Calculated properties

When the reaction C3H8(g) → CH(CH3)2* + H* (dissociative adsorption; CH(CH3)2 goes to the Al atom and H to the N atom) at two bonded surface atoms (bare Al and bare N) on clean AlN(10-10) (1.23 nm² cell) is calculated with r2SCAN+rVV10, the r(C-Al), bond formed, in the product geometry is 1.99 angstrom and the r(H-N), bond formed, in the product geometry is 1.02 angstrom. We ran HSE06 on Pt on Si's site next to Sn on Si's site in diamond cubic Si in Fd-3m (charge +1, spin 1/2, about Cs symmetry, nucleus: Sn with 3 Si at 2.55 to 2.56 Å and 1 Pt at 2.59 Å, part of the defect, 3.92 Å from the atom with the most spin) (remark: the isotropic part lacks core polarization) and found that its isotropic ¹¹⁹Sn hyperfine coupling constant A$_{iso}$ is 105 MHz and its anisotropic ¹¹⁹Sn hyperfine coupling constant b (A∥ = a + 2b) is -5.91 MHz. We ran r2SCAN+rVV10 on a Zr atom (in H2O2Zr; bonded to 2 O, and to 2 O of the surface) of the adsorbed product of the step O-H* + O-Zr(OH)3* → (O)2Zr(OH)2* + H2O (earlier: ZrCl4 binds at O-H and loses Cl as HCl, then H2O replaces the grafted group's Cl with OH, releasing HCl (three times)) on hydroxylated monoclinic HfO$_{2}$ ($\bar{1}$11) facet with 2.3 terminal OH and 2.3 μ-OH groups per nm² (adsorbate coverage of 0.76 per nm²) (remark: the product may have lower forms) and found that its length of the shortest zirconium–oxygen bond is 1.95 angstrom, its longest Zr–O bond is 2.08 angstrom, its closest Zr–O contact distance to the surface is 1.89 angstrom, its maximum Zr–O bond distance to the substrate is 1.95 angstrom and its z − z(top heavy atom of the adsorbate-free surface) is 0.8 angstrom. When the complex formed by H at an interstitial site and a C atom occupying an O lattice site (H$_{i}$–C$_{O}$) in HfZrO$_{4}$ (hafnium zirconate) in Pc, No. 7 (O site, CN = 2 Hf + 2 Zr, ⟨d⟩ = 2.19 Å, M = 1 μB (q = -2) and 0 μB (q = -3), metastable geometry for q = -2) is calculated with DD-r2SCAN (remark: one charge is never the lowest (negative U); such values missed their lab check), the vertical luminescence energy for conduction-band electron capture, initial defect charge -2 is 1.92 eV and the optical ionization energy (vertical) for electron detrapping from charge -3 is 3.91 eV. We ran PBEsol on r2SCAN geometries on interstitial Ti in a-SiCN:H with 21 at.% H (E$_{F}$ = (E$_{VBM}$ + E$_{CBM}$)/2) (remark: not checked against measurements; the glass is a bond-switching model; no lower charge was tried; the guest binds to a flaw of the glass in some cells) and found that its thermodynamically stable charge state is 0.00 e. When a Zr atom occupying an In lattice site (Zr$_{In}$) in hexagonal indium mononitride (charge state +1, free-carrier scattering neglected, defect concentration 1 × 10²⁰ cm⁻³, directionally averaged) is calculated with r2SCAN + T-matrix and Boltzmann transport (remark: this method missed its lab check on dopants that give free carriers; the defect's scattering is probably a little low), the lattice contribution to the thermal conductivity at 200 K is 130 W m-1 K-1, the lattice contribution to the thermal conductivity at 400 K is 61.3 W m-1 K-1 and the lattice contribution to the thermal conductivity at 600 K is 39.7 W m-1 K-1. We ran RPBE//rev-vdW-DF2 on the adsorbed-state dissociation Ti(CH$_{3}$CH(CH$_{3}$)O)* → Ti* + CH$_{3}$CH(CH$_{3}$)O* on Ti$_{5}$Si$_{3}$(0001) terminated by both Si and Ti (remark: the program warned about an electronic state) and found that its reaction barrier measured from the adsorbed reactant is 0.81 eV. We ran ωB97X-D3(BJ) on the reactant complex of the gas-phase protolysis WH2Cp2 + H2O2 → WH(OOH)Cp2 + H2 (singlet) and found that its ΔS(298 K, 1 bar) relative to separated reactants is -136.0 J/(mol K) and its Hirshfeld charge of the first reactant fragment is 0.08 e. We ran r2SCAN+rVV10 on one C atom on free-standing monolayer h-BN with a six-atom hole (one ring) (where it lands) and found that its distance along the surface normal from the sheet mid-plane is 0.02 angstrom, its net Bader charge of carbon is -0.20 e, its on-site magnetic moment of C within the PAW radius is 0.83 μB, its nearest-neighbour C(guest)–N(sheet) separation is 1.42 angstrom, its nearest-neighbour C(guest)–B(sheet) separation is 1.62 angstrom and its displacement of the most displaced sheet atom is 0.42 angstrom. We ran r2SCAN+rVV10 on the reaction Ti* + 4 F* + 2 HCOOH(g) → Ti vacancy + TiF2(HCOO)2(g) + 2 HF(g) at a top Ti atom (originally bonded to 4 O and 2 F) on fluorinated anatase TiO2(101), with 10.3 F per nm² (1.16 nm² cell) (remark: this method missed its lab check on which materials etch) and found that its net reaction energy per atom removed is 4.27 eV. We ran HSE06 on Ge on Si's site next to a vacancy of N in beta-Si3N4 in P63/m (in its lowest form at each charge) (remark: the supercell may bias an open shell's anisotropy; its two charges lie on unlike sites or axes; not checked against measurements) and found that its thermodynamic transition level ε(+1/0) relative to the valence band maximum at a hydrostatic volumetric strain of -1.5% is 2.691 eV, its thermodynamic transition level ε(+1/0) relative to the valence band maximum at a hydrostatic volumetric strain of +1.5% is 2.726 eV, its Fermi level above E$_{V}$ at which the stable charge state changes between +1 and 0, with -2% biaxial strain in the (001) plane is 2.394 eV, its (+1/0) charge transition level above the VBM at -1% strain under uniaxial stress along [100], most favorable defect orientation is 2.676 eV and its (+1/0) charge transition level above the VBM at +1% strain under uniaxial stress along [100], most favorable defect orientation is 2.704 eV. We ran DLPNO-CCSD(T)/CBS//B3LYP-D4 plus ωB97M-V/SMD solvation on the aqueous cleavage of the Si-Si bond of SiH(NH2)2-SiH3 (a cluster model of silicon-rich nitride) by F⁻ (3 further explicit waters, etchant at 1 mol/L, associative path) (remark: this method missed its lab check) and found that its Gibbs free energy of the product complex relative to the separated reactants at 25 °C is -74.9 kJ/mol. We ran rev-vdW-DF2 on the surface reaction C$_{2}$H$_{5}$* → C$_{2}$H$_{4}$* + H* over η2-CuAl(001) (Al/Cu termination, b < c < a setting) and found that its carbon-hydrogen distance in the activated complex (bond being broken) is 1.64 angstrom, its ν$_{imag}$ of the transition state (magnitude, slab frozen) is 1099 cm^-1, its net atomic Bader charges summed over the adsorbate in the transition state is -1.23 e and its ZPVE correction to the forward barrier height is -0.17 eV. When an O atom (neighbours Ga at 1.87 Å (which has 4 O), Ga at 1.90 Å (5 O), Ga at 2.15 Å (3 O); 3.08 Å from the defect) at an O vacancy holding one H (charge -1; as H on metal; the missing O was bonded to 3 Ga; nearest metals Ga at 1.8 Å, Ga at 1.8 Å, Ga at 2.0 Å, Ga at 3.3 Å and Ga at 3.6 Å) in amorphous oxide of In and Ga in the atomic ratio 1:5 is calculated with r2SCAN (remark: not checked against measurements; a learned potential made the glass; metals trap two of the electrons, and in HSE06 such forms are almost never as stable as charge +1; without the cell's charged background, about 0.2 eV higher per unit of positive charge; with the core hole its sign may differ), the initial-state O 1s binding energy relative to the average for oxygen in the defect-free film is 0.17 eV and the initial-state O 1s core-level binding energy shift relative to the same atom in the defect-free structure is -0.43 eV. When the gas-phase reaction RuCp2 + Si(OH)(OSiH3)3 → RuCp(OH) + Si(OSiH3)3(cyclo[CHCHCHCHCH]) (second reactant: a molecular model of a lone silanol; surface modeled: silica) is calculated with ωB97X-D3(BJ), the r(Ru–C) of the reacting bond in the first reactant is 2.17 angstrom, the Mayer bond order of the reacting Ru-C bond in the first reactant is 2.44, the net charge on the Ru atom in reactant 1 by Hirshfeld partitioning is 0.30 e, the Si–O interatomic distance for the bond undergoing reaction in the second reactant is 1.63 angstrom, the Mayer bond order of the reacting Si-O bond in the second reactant is 1.34 and the Hirshfeld charge of the reacting Si atom in the second reactant is 0.61 e. Experiment gives YOs2 (P63/mmc) a = 5.307, c = 8.79 Å (hexagonal Laves C14, MgZn2-type, 300 K, powder XRD). We ran r2SCAN on C14 YOs$_{2}$ (remark: the lattice has imaginary phonons at 295 K in one or more functionals) and found that its cell length a is 5.2763 angstrom and its c is 8.8975 angstrom.